Simulation summary

compound & symmetry & system & functional & result & observed \\
\hline
WTi$_3$O$_8$ & #10 & - & DFT (PBEsol) & a 4.677 angstrom; b lattice parameter 2.907 angstrom; unit-cell parameter c 9.344 angstrom; ρ 5.954 g/cm^3; ⟨d$_{NN}$⟩ 1.941 angstrom; conventional unit cell angle β 90.89 degrees & - \\
ScYAl$_2$O$_6$ & #155 & at 1.5 GPa & DFT (PBEsol) & a 5.181 angstrom; unit-cell parameter c 12.49 angstrom; ρ 4.871 g/cm^3; ⟨d$_{NN}$⟩ 1.926 angstrom; shortest bond length from Al to its first coordination sphere 1.862 angstrom; largest Al–ligand distance in the first coordination shell 1.901 angstrom & - \\
Mn$_5$B$_2$Si & #140 & - & DFT (PBE) & a 5.558 angstrom; unit-cell parameter c 10.28 angstrom & a = 5.61, c = 10.44 Å (Cr5B3 type) \\
Hf2ZrNbO8 & P-4m2 & -1.5% uniaxial strain along [110] & r2SCAN meta-GGA & a 3.550 angstrom; unit-cell parameter c 10.33 angstrom; ρ 8.533 g/cm^3; ⟨d$_{NN}$⟩ 2.047 angstrom; shortest bond length from Zr to its first coordination sphere 2.061 angstrom; largest Zr–ligand distance in the first coordination shell 2.061 angstrom & - \\
SnSi$_5$C$_4$Ge$_2$ & #156 & - & DFT (PBE) & a 3.420 angstrom; unit-cell parameter c 17.36 angstrom; ρ 4.272 g/cm^3; ⟨d$_{NN}$⟩ 1.992 angstrom; shortest bond length from C to its first coordination sphere 1.870 angstrom; largest C–ligand distance in the first coordination shell 2.053 angstrom & - \\
SnGe & #44 & -1% uniaxial strain along [010] & r2SCAN meta-GGA & a 4.327 angstrom; b lattice parameter 4.291 angstrom; unit-cell parameter c 18.54 angstrom; ρ 5.539 g/cm^3; ⟨d$_{NN}$⟩ 2.611 angstrom; shortest bond length from Ge to its first coordination sphere 2.544 angstrom & - \\
HfSnSe$_4$ & #166 & at 6 GPa & r2SCAN meta-GGA & a 4.989 angstrom; unit-cell parameter c 17.91 angstrom; ρ 7.911 g/cm^3; ⟨d$_{NN}$⟩ 2.705 angstrom; average of the 8 shortest interatomic distances from the Sn site 2.890 angstrom & - \\
Mo$_4$S$_5$Te$_3$ & #6 & +2% uniaxial strain along [010] & PBE+D3(BJ) & a 5.629 angstrom; b lattice parameter 3.338 angstrom; unit-cell parameter c 12.78 angstrom; ρ 6.410 g/cm^3; ⟨d$_{NN}$⟩ 2.478 angstrom; shortest bond length from Te to its first coordination sphere 2.685 angstrom & - \\
SiBr$_4$ (tetrabromosilane) & #14 & - & r2SCAN+D3(BJ) & a 10.06 angstrom; b lattice parameter 6.681 angstrom; unit-cell parameter c 10.17 angstrom; ρ 3.455 g/cm^3; ⟨d$_{NN}$⟩ 2.194 angstrom; conventional unit cell angle β 102.2 degrees & a = 10.132, b = 6.7, c = 10.239 Å (147 K, synchrotron X-ray powder diffraction, on the paper's own axes); SiBr4 (cubic, Pa-3): density = 3.292 g/cm³ (194 K) \\
Sr2HfZrO6 & P4/mmm & at 6 GPa & DFT (PBEsol) & a 4.070 angstrom; unit-cell parameter c 8.141 angstrom; ρ 6.662 g/cm^3; ⟨d$_{NN}$⟩ 2.198 angstrom; shortest bond length from Zr to its first coordination sphere 2.035 angstrom; largest Zr–ligand distance in the first coordination shell 2.048 angstrom & - \\
BiSb5Te6 & P3m1 & +0.8% biaxial strain in the (0001) plane & PBE+D3(BJ) & a 4.352 angstrom; unit-cell parameter c 23.23 angstrom; ρ 6.901 g/cm^3; ⟨d$_{NN}$⟩ 3.040 angstrom; shortest bond length from Te to its first coordination sphere 3.019 angstrom; largest Te–ligand distance in the first coordination shell 3.401 angstrom & - \\
HfCo$_6$Ge$_6$ & #191 & +1% uniaxial strain along [11-20] & DFT (PBEsol) & a 4.983 angstrom; unit-cell parameter c 7.670 angstrom; ρ 9.686 g/cm^3; ⟨d$_{NN}$⟩ 2.421 angstrom; shortest bond length from Ge to its first coordination sphere 2.389 angstrom; largest Ge–ligand distance in the first coordination shell 2.608 angstrom & - \\
In$_3$AsSb$_2$ & #156 & - & DFT (PBEsol) & a 4.512 angstrom; unit-cell parameter c 11.06 angstrom; ρ 5.646 g/cm^3; ⟨d$_{NN}$⟩ 2.728 angstrom; shortest bond length from In to its first coordination sphere 2.640 angstrom; largest In–ligand distance in the first coordination shell 2.829 angstrom & - \\
K$_2$NiFeF$_7$ & #74 & - & PBE+U & a 7.608 angstrom; b lattice parameter 10.68 angstrom; unit-cell parameter c 8.049 angstrom & - \\
InAlPSb & P3m1 & +1.5% biaxial strain in the (11-20) plane & DFT (PBEsol) & a 4.285 angstrom; unit-cell parameter c 7.072 angstrom; ρ 4.404 g/cm^3; ⟨d$_{NN}$⟩ 2.507 angstrom; shortest bond length from Sb to its first coordination sphere 2.647 angstrom; largest Sb–ligand distance in the first coordination shell 2.847 angstrom & - \\
HfTiC$_2$ & #123 & - & DFT (PBE) & a 3.193 angstrom; unit-cell parameter c 4.500 angstrom; ρ 9.060 g/cm^3; ⟨d$_{NN}$⟩ 2.250 angstrom & - \\
CoPtNi & #156 & - & DFT (PBEsol) & a 2.618 angstrom; unit-cell parameter c 6.210 angstrom; ρ 14.09 g/cm^3; ⟨d$_{NN}$⟩ 2.481 angstrom & - \\
W$_2$SSe$_3$ & #156 & -2.4% biaxial strain in the (0001) plane & rev-vdW-DF2 & a 3.190 angstrom; unit-cell parameter c 13.06 angstrom; ρ 9.188 g/cm^3; ⟨d$_{NN}$⟩ 2.490 angstrom; shortest bond length from W to its first coordination sphere 2.413 angstrom; largest W–ligand distance in the first coordination shell 2.534 angstrom & - \\
MoIrGe$_2$ & #4 & -2.4% biaxial strain in the (001) plane & r2SCAN meta-GGA & a 4.814 angstrom; b lattice parameter 4.725 angstrom; unit-cell parameter c 5.309 angstrom; ρ 11.92 g/cm^3; ⟨d$_{NN}$⟩ 2.467 angstrom; shortest bond length from Mo to its first coordination sphere 2.499 angstrom & - \\
Na$_2$TaNbO$_6$ & #148 & - & DFT (PBE) & a 5.549 angstrom; unit-cell parameter c 13.72 angstrom; ρ 5.662 g/cm^3; ⟨d$_{NN}$⟩ 2.085 angstrom; shortest bond length from Ta to its first coordination sphere 1.996 angstrom; largest Ta–ligand distance in the first coordination shell 1.996 angstrom & - \\
CuTe$_2$I & #14 & - & r2SCAN+D3(BJ) & a 8.644 angstrom; b lattice parameter 5.029 angstrom; unit-cell parameter c 12.84 angstrom; ρ 5.897 g/cm^3; ⟨d$_{NN}$⟩ 2.557 angstrom; conventional unit cell angle β 116.0 degrees & a = 8.665, b = 4.914, c = 16.496 Å (single crystal, 293 K, single-crystal X-ray diffraction, on the paper's own axes) \\
Nb$_2$AlC MAX phase & #194 & - & DFT (PBE) & a 3.114 angstrom; unit-cell parameter c 13.93 angstrom; ρ 6.384 g/cm^3; ⟨d$_{NN}$⟩ 2.356 angstrom & a = 3.1, c = 13.8 Å (MAX phase), density = 6.44 g/cm³ (ceramic) \\
La$_2$V$_6$Co$_{11}$ & #166 & - & DFT (PBE) & a 8.659 angstrom; unit-cell parameter c 11.98 angstrom & - \\
MoN (molybdenum mononitride) & #194 & - & DFT (PBE) & a 2.858 angstrom; unit-cell parameter c 11.39 angstrom; ρ 9.064 g/cm^3; ⟨d$_{NN}$⟩ 2.164 angstrom; shortest bond length from Mo to its first coordination sphere 2.148 angstrom; largest Mo–ligand distance in the first coordination shell 2.211 angstrom & MoN (hexagonal): density = 9.2 g/cm³ (298 K) \\